Computed values

crystal  symmetry  experiment  functional  result
YbReSi2O7  C2  -  r2SCAN meta-GGA  me*[010] 7.5 m_e; electron effective mass me* along the a direction 13 m_e
ZnMoF6  R-3  -  r2SCAN+U  me* along c 19 m_e
SrLu2F8  C2/m  -  r2SCAN meta-GGA  electron effective mass perpendicular to the ab plane 0.62 m_e; electron effective mass me* along the a direction 0.67 m_e; me*[010] 0.70 m_e
RbCaYBr6  P-31c  -  r2SCAN+rVV10  in-plane (ab) electron effective mass 6.7 m_e; me* along c 13 m_e
Na5InO4  Pmmn  -  r2SCAN meta-GGA  me*[010] 0.37 m_e; electron effective mass me* along the a direction 0.39 m_e; me* along c 0.40 m_e
Ba3SrBi2O9  P-3m1  -  r2SCAN meta-GGA  in-plane (ab) electron effective mass 0.25 m_e; me* along c 0.33 m_e
Cs2LiNd(BO3)2  Pbcm, no. 57  -  r2SCAN meta-GGA  me* along c 0.97 m_e; me*[010] 1.2 m_e; electron effective mass me* along the a direction 5.4 m_e
CaSF  Cmce, no. 64  -  r2SCAN meta-GGA  me* along c 0.41 m_e; me*[010] 0.42 m_e; electron effective mass me* along the a direction 36 m_e
NaAgSrBr4  Imma, no. 74  -  r2SCAN+rVV10  me*[010] 0.30 m_e; me* along c 0.36 m_e; electron effective mass me* along the a direction 0.38 m_e
RbHf2Br9  P2/c, no. 13  -  r2SCAN+rVV10  electron effective mass m* along a direction tilted 10° from the reciprocal axis a* 1.7 m_e; electron mass 10° off the c-axis 3.5 m_e; me*[010] 7.1 m_e
C17H8F3N5  P-1  -  r2SCAN+rVV10  effective electron mass at 12° to the ab-plane normal 3.9 m_e; effective mass mn* for electrons 20° away from [1−10] 12 m_e; electron effective mass m* along a direction tilted 20° from the reciprocal axis a* 14 m_e
Ba4SbAsCl2  P2/m  -  r2SCAN+rVV10  effective electron mass along a* 0.44 m_e; me*[010] 0.47 m_e; me* along c 0.49 m_e
C6H11N2O4P  P-1, no. 2  -  r2SCAN+rVV10  effective mass mn* for electrons 3° away from the a axis 3.0 m_e; electron effective mass m* along a direction tilted 4° from the reciprocal axis b* 9.3 m_e
pyrophanite (MnTiO3)  R-3  -  r2SCAN+U  in-plane (ab) electron effective mass 3.6 m_e; me* along c 9.7 m_e
Ag5CuF8  I-4, no. 82  -  r2SCAN meta-GGA  in-plane (ab) electron effective mass 12 m_e; me* along c 14 m_e
β-lithium arsenate  -  -  r2SCAN meta-GGA  me* along c 0.59 m_e; electron effective mass me* along the a direction 0.60 m_e; me*[010] 0.63 m_e
Zn3InGaO6  R3m  Zn3InGaO6 (R-3m): electron mass = 0.2 m_e (Seebeck coefficient against carrier density)  r2SCAN meta-GGA  in-plane (ab) electron effective mass 0.23 m_e; me* along c 0.23 m_e
CsTlFe2Br8  P-1, no. 2  -  r2SCAN+U+rVV10  electron effective mass me* along the a direction 9.6 m_e
LaBiGeO5  Pbca  -  r2SCAN meta-GGA  me* along c 0.57 m_e; electron effective mass me* along the a direction 0.57 m_e; me*[010] 0.65 m_e
BaY2Te4  Cmcm, no. 63  -  r2SCAN+rVV10  electron effective mass me* along the a direction 0.24 m_e; me*[010] 0.60 m_e; me* along c 0.96 m_e
gold difluoride  I4/mcm, no. 140  -  r2SCAN meta-GGA  in-plane (ab) electron effective mass 2.9 m_e; me* along c 0.87 m_e
C20H34N2NiO10  P-1  -  r2SCAN+rVV10  effective mass mn* for electrons 8° away from the a axis 13 m_e
C10H10Cu3N4O12  P21/c, no. 14  -  r2SCAN+rVV10  me*[010] 11 m_e; electron effective mass me* along the a direction 15 m_e; electron effective mass perpendicular to the ab plane 21 m_e
K2PdO2  Immm, no. 71  -  r2SCAN meta-GGA  me*[010] 1.7 m_e; electron effective mass me* along the a direction 3.6 m_e
C10H8Cl2CoN2  P-1  -  r2SCAN+rVV10  effective mass mn* for electrons 11° away from [110] 11 m_e; effective mass mn* for electrons 27° away from [1−1−1] 19 m_e; effective mass mn* for electrons 17° away from [101] 36 m_e
C11H12Br2N2Pd  P-1  -  r2SCAN+rVV10  effective mass mn* for electrons 5° away from the a axis 3.1 m_e; electron effective mass me* (6° off the b-axis) 31 m_e
C16H19N2Sb  P-1, no. 2  -  r2SCAN+rVV10  me*[010] 2.5 m_e; effective electron mass at 9° to the ab-plane normal 40 m_e
SrCuNpO5  P-1  -  r2SCAN meta-GGA  effective mass mn* for electrons 17° away from [01−1] 1.7 m_e; effective mass mn* for electrons 4° away from [011] 3.7 m_e
Rb3AuH6  I4/mmm, no. 139  -  r2SCAN meta-GGA  in-plane (ab) electron effective mass 0.29 m_e; me* along c 1.6 m_e
C20H28N8Na2NiO6  P-1, no. 2  -  r2SCAN+rVV10  effective mass mn* for electrons 16° away from [1−10] 29 m_e; effective mass mn* for electrons 27° away from the a axis 42 m_e
Mn2Mo3O8  P63mc, no. 186  -  r2SCAN+U  in-plane (ab) electron effective mass 6.4 m_e; me* along c 41 m_e
Rb2(O2)F2  P21/c, no. 14  -  r2SCAN meta-GGA  me* along c 7.6 m_e; me*[010] 26 m_e